Simulation summary

Formula  Space group  Case  Method  Remark  Mean atomic volume [Å³ per atom]  observed
alpha-cristobalite GeO2  P41212  -  SevenNet-l3i5 (machine-learned potential)  -  15.8  GeO2 (P42/mnm): volume 9.22 Å³/atom (diffraction)
SiGe  I-4m2  -  MACE-MPA-0 (machine-learned potential)  -  21.7  -
zirconium dialuminide  Fd-3m, cubic  -  r²SCAN  -  17.6  -
Al4P2AsSb  Cm, monoclinic  uniaxial [010] strain of +1.5%  PET-OMAD-S (machine-learned potential)  -  23.1  -
MnCoNi2  Pmmm, orthorhombic  -0.8% (001) biaxial strain  MEAM (force field)  not the ground state  11.2  -
HfZrMo4N6  P312, trigonal  -0.5% (0001) biaxial strain  r²SCAN  -  10.5  -
zinc metastannate  C2/m, monoclinic  uniaxial [001] strain of -3%  DFT-LDA  -  11.7  -
Hf3ZrO8  Pmm2  +3% biaxial strain in the (010) plane  GGA-PBEsol  -  11.4  -